Formula & Symmetry & System & Method & Remark & Result & experimental value \\
\hline
HfZr$_3$S$_8$ (hafnium zirconium sulfide) & P1 & - & GFN1-xTB (tight binding) & - & hole effective mass (harmonic mean over directions) 0.708 m₀ & - \\
Ca$_2$H$_3$PO$_6$ & P$\bar{6}$2m & +2.4% uniaxial deformation along [0001] & MACE-MPA-0 (machine-learned potential) & - & volume per atom 11.4 Å³/atom & - \\
intermetallic FePtCo$_6$ & P4/mmm & sheared by +5.4% between the [001] and [100] axes & GGA-PBEsol & - & mean nearest-neighbor separation 2.416 Å; minimum distance from Co to its nearest neighbors 2.384 Å; distance from cobalt to the furthest atom in its first coordination sphere 2.620 Å & - \\
Sr$_3$SnTi$_2$O$_9$ (strontium tin titanium oxide) & P4/mmm & - & MACE-MPA-0 (machine-learned potential) & - & lowest optical-branch frequency at the BZ center (negative for an imaginary mode) -166.8 cm-1 & - \\
BeCdZn$_6$S$_8$ (beryllium cadmium zinc sulfide) & P$\bar{4}$2m & - & GGA-PBE & - & formation energy from the elements -0.80 eV atom⁻¹ & - \\
LuTaO$_4$ (lutetium tantalum oxide) & P$\bar{4}$m2 & - & GW (G₀W₀@PBE) & doubtful & computed band gap 2.30 eV & - \\
GeSi$_{15}$ & Amm2 & under biaxial strain of -1.6% in the (010) plane & GGA-PBEsol & - & unit cell dimension a 3.800 Å; unit-cell edge length b 7.792 Å; cell parameter along the c axis 21.43 Å; D$_{calc}$ 2.585 g cm⁻³; mean nearest-neighbor separation 2.335 Å; minimum distance from Si to its nearest neighbors 2.330 Å & - \\
ScPb$_2$NbO$_6$ (scandium lead niobium oxide) & Amm2 & - & LAK & - & computed minimum direct band gap 3.247 eV & ScPb2NbO6 (alloy, Pm-3m): band gap 3.2 eV (optical absorption edge) \\
SnCd$_2$SiO$_6$ & R3 & under biaxial strain of -2.4% in the (10$\bar{1}$0) plane & AM05 & doubtful & hole effective mass (harmonic mean over directions) 2.048 m₀ & - \\
L12 MnPt$_3$ & - & ↑↓↑↓ spin stacking of (001) planes & GGA-PBE & - & DOS within ~0.4 eV of E$_F$ 0.902 states/eV per atom; largest local magnetic moment (spin contribution) 3.675 Bohr magnetons; energy relative to the FM-initialized state 27.33 meV per Mn atom & MnPt3 (Cu3Au type, Pm-3m): ordered moment 3.6 μB (for Mn, 77 K, neutron diffraction and magnetization) \\
YSc3Ga3N7 & R3m & on the lattice of YSc3In3N7 & GGA-PBEsol & - & hole effective mass (harmonic mean over directions) 0.579 m₀ & - \\
Ti2VMoN2 & Imm2 & - & PET-OMat-S (machine-learned potential) & - & volume per atom 12.1 Å³/atom & - \\
Mn3IrN & Pm-3m & +0.5% biaxial strain in the (001) plane & LAK & doubtful & computed band gap 0.00 eV & - \\
Cu2HgSiSe4 & I-4 & -1.6% biaxial strain in the (001) plane & GGA-PBE & - & E$_{strained}$ − E$_{unstrained}$ 2.578 meV atom⁻¹ & - \\
Mo2S3Se & - & sheet & PBE0@PBE & doubtful & ionization potential 6.04 eV & - \\
ZrTaSi2 & P21/m & - & MS2 & - & DOS within ~0.2 eV of E$_F$ 0.446 states/eV per atom & - \\